Simulation summary

When AgLi2O4P in I-42m is calculated with r2SCAN (remark: doubtful), the directional harmonic mean hole mass ⟨1/m_h*⟩⁻¹ is 1.570 m_0.
When ordered ZrSi1.75Ge0.25 in Cm is calculated with r2SCAN, the mean separation ⟨d⟩ between silicon and its 8 closest neighbors is 2.720 angstrom and the mean separation ⟨d⟩ between germanium and its 8 closest neighbors is 2.736 angstrom.
When LaYRu2Si2 in P4mm is calculated with BEEF-vdW, the volume is 20.5 Å³/atom.
When Al3NiTi2 in R-3m is calculated with HSE06, the lowest zone-center optical phonon frequency (negative if imaginary) is 117.4 cm^-1.
We ran LDA on CoIn3Ni2 in Cmmm (on the lattice of Ni2AuIn3) and found that its net spin moment is 0.09 μ_B/atom.
Experiment gives CdS (F-43m) a volume of 24.81 Å³/atom (diffraction). When hawleyite (CdS) is calculated with PBEsol, the volume is 24.8 Å³/atom.
We ran r2SCAN on CoSn in Cmcm and found that its crystal density is 8.833 g/cm^3, its avg. NN distance r_NN is 2.576 angstrom, its length of lattice vector a is 3.851 angstrom, its b-axis length is 6.677 angstrom, its lattice constant c is 5.195 angstrom and its mean Sn-site bond distance (CN = 10) is 2.913 angstrom.
When Y2ZrInN in P4/mmm is calculated with SevenNet-0 (machine-learned potential), the volume is 21.1 Å³/atom.
We ran HSE06+D3(BJ) on ordered ZrS0.5Se0.5Te in P3m1 (+1% uniaxial strain along [11-20]) and found that its calculated band gap is 0.00 eV.
We ran r2SCAN on CaF6Pb2 in Immm and found that its directional harmonic mean hole mass ⟨1/m_h*⟩⁻¹ is 3.015 m_0.
We ran SOGGA on Ce2O2Se in P-3m1 and found that its net spin moment is 0.40 μ_B/atom.
We ran PBEsol on CoFe2Pd in Cmmm (remark: without LO-TO splitting) and found that its highest optical phonon frequency at Γ is 310 cm^-1.
We ran PBEsol on AlPt7 in Fm-3m and found that its bulk modulus B is 271 GPa.
We ran AM05 on Ba2CaO8V2 in R-3m (remark: doubtful: it includes the strain energy of another functional's geometry) and found that its E_f is -2.80 eV atom⁻¹.
When MoWTe4 in P-6m2 (1 + 1 superlattice) is calculated with rMGGAC (remark: doubtful), the directional harmonic mean hole mass ⟨1/m_h*⟩⁻¹ is 1.229 m_0.
We ran LDA on FeIrTaZn in F-43m (remark: without LO-TO splitting) and found that its highest optical phonon frequency at Γ is 238 cm^-1.